TiSn2S4Se2 in P3m1, applied [1-100]–[0001] shear of +6.75% by PET-MAD-S 1.6+D3(BJ) (machine-learned potential) => ΔE vs. the undeformed cell 3.593 meV per atom, shear stress σ_s 0.795 GPa
ordered Zr0.5Ti0.5Si in Pmmm, under 6 GPa pressure by GGA-PBE => electronic density of states near the Fermi level (within about 0.2 eV) 0.512 states/eV per atom, average Fermi velocity 4.892 10⁵ m/s
WMoS3Te in P3m1, biaxially strained by +0.8% in the (0001) plane by PBE+D3(BJ) => relative change in the (0001) interplanar spacing -0.288 %
yttrium indium nitride YInN2 in P4/nmm by PET-OMAD-S (machine-learned potential) => bulk modulus 160 GPa
SnGeS2Se2, sheet by HSE06 hybrid DFT => theoretical E_g 1.16 eV
CuAu-ordered GaInP2 in P-4m2, +1.6% biaxial strain in the (001) plane by DFT-LDA => theoretical lowest direct bandgap 0.859 eV; vs experiment: unstrained Ga0.5In0.5P (alloy, F-43m): band gap 1.85 eV (direct)
Zn2SbI in P-6m2 by PET-OMAD-S (machine-learned potential) => volume per atom 24.5 A^3/atom
SnSSe in C2/m by PBE+D3(BJ) => shortest Se–neighbor distance in the first coordination shell 2.702 angstrom, longest Se–neighbour distance in the first coordination sphere 2.704 angstrom
intermetallic Cu4Co3Ni in P4/mmm by GGA-PBEsol => net magnetization 0.68 Bohr magnetons per atom
WTiN2 in P3m1 by GGA-PBEsol => theoretical E_g 0.00 eV
Pt2SSeTe2 in Pm, +2% biaxial strain in the (001) plane by rev-vdW-DF2 => electronic density of states near the Fermi level (within about 0.2 eV) 0.321 states/eV per atom, ΔE vs. the undeformed cell 5.210 meV per atom, avg. in-plane stress (+ = tension) 2.050 GPa
scandium indium aluminum nitride Sc2InAlN4 in R-3m by PET-OMat-S (machine-learned potential) => volume per atom 11.1 A^3/atom
lead zirconium titanium oxide Pb3ZrTi2O9 in P4/mmm by GGA-PBE => E_f -2.34 eV/atom
indium gallium phosphide In5GaP6 in P31m by GGA-PBE (remark: doubtful) => direction-averaged optical dielectric constant 11.04
intermetallic CoAl2 in P-3m1 by DFT-LDA => net magnetization 0.03 Bohr magnetons per atom
ordered Ge0.5Si0.5O2 in P-42_1m by PBE0@PBE => theoretical lowest direct bandgap 5.716 eV
ordered AlSb0.25As0.75 in P-43m by GGA-PBEsol (remark: without LO-TO splitting) => top zone-centre optical mode 382 cm^-1
NbSe2F in P4/mmm by SevenNet-l3i5 (machine-learned potential) (remark: without LO-TO splitting) => top zone-centre optical mode 486 cm^-1
hafnium zirconium molybdenum nitride HfZrMoN3 in P3m1 by MACE-MPA-0 (machine-learned potential) (remark: without LO-TO splitting) => top zone-centre optical mode 572 cm^-1
AlGaN2 in P3m1 by r2SCAN meta-GGA => m_e* 0.24 m_0
AlP in F-43m, on the lattice of AlAs by PBE+D3 => theoretical E_g 1.80 eV; vs experiment: unstrained AlP (zincblende, F-43m): band gap 2.52 eV (300 K, indirect)
SiGeN2O in Cc, -2% strain applied along the [100] axis by GGA-PBE => volume per atom 13.0 A^3/atom
Na2CoC2O6 in P-1 by r2SCAN meta-GGA => maximum site-projected spin moment 2.720 Bohr magnetons
ordered Sn0.75Ge0.25O2 in Cm by optB88-vdW (remark: doubtful: it includes the strain energy of another functional's geometry) => E_f -1.69 eV/atom
Mg2SSe in P-4m2 by DFT-LDA => volume per atom 23.5 A^3/atom
GeSn2 in P-3m1, under 1.5 GPa pressure by r2SCAN meta-GGA => volume per atom 30.2 A^3/atom
cerium titanium oxide Ce2TiO6 in P-3m1 by GGA-PBEsol (remark: doubtful) => directional harmonic mean hole mass ⟨1/m_h*⟩⁻¹ 1.007 m_0
In2AlAs2Sb in Imm2 by r2SCAN meta-GGA => E_f -0.36 eV/atom
magnesium zinc oxide Mg2ZnO3 in P3m1 by rigid-ion Morse (force field) => volume per atom 11.9 A^3/atom
S2MoO9 in Cmmm by MS2 => electronic density of states near the Fermi level (within about 0.4 eV) 0.196 states/eV per atom
antifluorite lithium selenide by vdW-DF-C09 => volume per atom 18.0 A^3/atom; vs experiment: volume 18.05 Å³/atom (diffraction)
WS2 (tungsten disulphide), 2D sheet, +1% in-plane uniaxial strain perpendicular to the shortest lattice vector by GGA-PBEsol => ionisation energy 5.72 eV